Calculations on Co<sub>3</sub>In<sub>2</sub> (P-3m1, #164) with DFT (r2SCAN) yield an average DOS within approximately ±0.2 eV of the Fermi level of 0.765 states/eV per atom, a spin polarisation of the electronic states near the Fermi level of -60.61 %, a Hill shear modulus of 46.78 GPa, a polycrystalline Young's modulus (Hill) of 123.1 GPa, an elastic modulus C<sub>11</sub> of 167.4 GPa and an elastic modulus C<sub>12</sub> of 99.04 GPa.
Calculations on Hf<sub>4</sub>Mo (R-3m, #166) with hybrid DFT (HSE06) yield an average DOS within approximately ±0.2 eV of the Fermi level of 0.571 states/eV per atom.
Experimentally, unstrained RbCo2Se2 (I4/mmm) has an ordered moment of 0.59 μB (single crystal, for Co, SQUID-VSM magnetisation). With MS-PBEl, we obtain for RbCo<sub>2</sub>Se<sub>2</sub> (I4/mmm, #139) (on the lattice of CsCo2Se2) (remark: doubtful: it relaxed to a cell whose proportions differ from the given one's by over 8%) an average DOS within approximately ±0.2 eV of the Fermi level of 0.348 states/eV per atom, a spin polarisation of the electronic states near the Fermi level of -21.84 % and a largest local magnetic moment (spin contribution) of 2.214 Bohr magnetons.
Calculations on hexagonal WC (P-6m2) (-1.5% uniaxial strain along [11-20]) with hybrid DFT (HSE06) yield an average DOS within approximately ±0.2 eV of the Fermi level of 0.086 states/eV per atom, an E(ε) − E(0) of 5.216 meV/atom and a tension-positive uniaxial stress of -11.15 GPa.
Calculations on TaRuCo2 (P4/mmm) (+1.2% uniaxial strain along [100]) with DFT (LDA) yield an average DOS within approximately ±0.2 eV of the Fermi level of 0.996 states/eV per atom, a ⟨v<sub>F</sub>⟩ of 3.327 10⁵ m/s, an E(ε) − E(0) of 1.323 meV/atom and a tension-positive uniaxial stress of 2.883 GPa.
Calculations on Ti<sub>3</sub>S<sub>2</sub>Se<sub>2</sub>Te<sub>2</sub> (P3m1, #156) with r2SCAN+D3(BJ) yield an average DOS within approximately ±0.2 eV of the Fermi level of 0.326 states/eV per atom.
Calculations on Fe3Ir (P63/mmc) (+3% biaxial strain in the (0001) plane, other dimensions held) with vdW-DF3-opt2 yield an average DOS within approximately ±0.2 eV of the Fermi level of 1.349 states/eV per atom.
With DFT (r2SCAN), we obtain for HfPdAg (I4mm, #107) an average DOS within approximately ±0.2 eV of the Fermi level of 0.342 states/eV per atom and a ⟨v<sub>F</sub>⟩ of 5.674 10⁵ m/s.
Calculations on Sc<sub>2</sub>HfNiCu<sub>2</sub>Al<sub>3</sub> (Amm2, #38) (+1.2% biaxial strain in the (001) plane) with DFT-PBEsol yield an average DOS within approximately ±0.2 eV of the Fermi level of 0.595 states/eV per atom, an E(ε) − E(0) of 2.629 meV/atom and a mean in-plane stress σ<sub>∥</sub> (positive = tensile) of 2.181 GPa.
With hybrid DFT (HSE06), we obtain for InBi (P4/nmm, #129) (-2.4% biaxial strain in the (100) plane) (remark: doubtful) an average DOS within approximately ±0.2 eV of the Fermi level of 0.131 states/eV per atom.
With DFT (r2SCAN), we obtain for TaNiGa (Cmcm, #63) an average DOS within approximately ±0.2 eV of the Fermi level of 0.392 states/eV per atom.
With DFT-PBEsol, we obtain for TaMoRuRh<sub>5</sub> (Pmm2, #25) (on the lattice of TaMoRuCo5) an average DOS within approximately ±0.2 eV of the Fermi level of 0.463 states/eV per atom.
Calculations on Ta6FeP2 (P-62m) with TM yield an average DOS within approximately ±0.2 eV of the Fermi level of 0.701 states/eV per atom.
With DFT-PBEsol, we obtain for Ni<sub>2</sub>PtAl<sub>5</sub> (Imm2, #44) an average DOS within approximately ±0.2 eV of the Fermi level of 0.282 states/eV per atom.
With hybrid DFT (HSE06), we obtain for TiCuFeAl (F-43m) an average DOS within approximately ±0.2 eV of the Fermi level of 0.571 states/eV per atom, a ⟨v<sub>F</sub>⟩ of 4.267 10⁵ m/s, a Hill shear modulus of 65.85 GPa, a polycrystalline Young's modulus (Hill) of 174.9 GPa, an elastic modulus C<sub>11</sub> of 202.7 GPa and an elastic modulus C<sub>12</sub> of 153.1 GPa.
When PbFe0.5Nb0.5O3 (alloy, rhombohedral perovskite, R3) is measured, the ordered moment is 2.55 μB (polycrystal, for Fe, 4.2 K, neutron diffraction). With MS1, we obtain for Pb2FeNbO6 (Fm-3m) (remark: not the ground state; doubtful: the cell isn't fully relaxed) an average DOS within approximately ±0.2 eV of the Fermi level of 0.429 states/eV per atom, a spin polarisation of the electronic states near the Fermi level of -100 % and a largest local magnetic moment (spin contribution) of 0.845 Bohr magnetons.
With hybrid DFT (HSE06), we obtain for AlMo<sub>5</sub> (Cmmm, #65) (+0.75% biaxial strain in the (010) plane) an average DOS within approximately ±0.2 eV of the Fermi level of 0.664 states/eV per atom, an E(ε) − E(0) of 2.154 meV/atom and a mean in-plane stress σ<sub>∥</sub> (positive = tensile) of 2.897 GPa.
Calculations on cubic LaTiO3 (Pm-3m) with mBEEF yield an average DOS within approximately ±0.2 eV of the Fermi level of 0.440 states/eV per atom.
With vdW-DF3-opt2, we obtain for NbO<sub>2</sub> (Fm-3m, #225) an average DOS within approximately ±0.2 eV of the Fermi level of 1.205 states/eV per atom, a ⟨v<sub>F</sub>⟩ of 1.814 10⁵ m/s and a total-energy difference E − E_I41/a of 205.2 meV/atom.
With DFT (r2SCAN), we obtain for WO<sub>2</sub> (Fm-3m, #225) an average DOS within approximately ±0.2 eV of the Fermi level of 1.559 states/eV per atom, a ⟨v<sub>F</sub>⟩ of 1.973 10⁵ m/s and an energy difference ΔE vs. the rutile-type polymorph of 487.1 meV/atom.
Calculations on Pt<sub>7</sub>Cu (Fm-3m, #225) with DFT (r2SCAN) yield an average DOS within approximately ±0.2 eV of the Fermi level of 1.175 states/eV per atom.
Calculations on HfTiSe<sub>4</sub> (C2/m, #12) with DFT (LDA) yield an average DOS within approximately ±0.2 eV of the Fermi level of 0.220 states/eV per atom.
Calculations on YSi2 (P6/mmm) (+2.25% shear strain between [1-100] and [11-20]) with SOGGA yield an average DOS within approximately ±0.2 eV of the Fermi level of 0.576 states/eV per atom and a ⟨v<sub>F</sub>⟩ of 6.875 10⁵ m/s.
With AM05, we obtain for BaNi<sub>3</sub> (R-3m, #166) (+1.5% biaxial strain in the (0001) plane) an average DOS within approximately ±0.2 eV of the Fermi level of 1.115 states/eV per atom and a ⟨v<sub>F</sub>⟩ of 2.360 10⁵ m/s.